Calculated properties

| Formula | Symmetry | System | Theory | Remark | Result | experiment |
|---|---|---|---|---|---|---|
| NiAl5(100) | Cmmm | 5.9 Å film | DFT (PBE) | doubtful | average DOS within approximately ±0.2 eV of the Fermi level 0.578 states/eV per atom | - |
| Zr3CN2 | P-3m1 | - | optB88-vdW | doubtful: it includes the strain energy of another functional's geometry | ΔHf -1.7 eV per atom | - |
| Hf2TiNbN4 | Pmmm | - | DFT (PBEsol) | - | average DOS within approximately ±0.4 eV of the Fermi level 0.398 states/eV per atom | - |
| YInO3 | R32 | N at the O position (N_O) (site 1 of 2), 1 in 18 | HSE06@PBE | doubtful | computed largest energy gap near the Fermi level 1.995 eV | undoped YInO3 (P63cm): band gap = 3.8 eV (powder, diffuse reflectance edge) |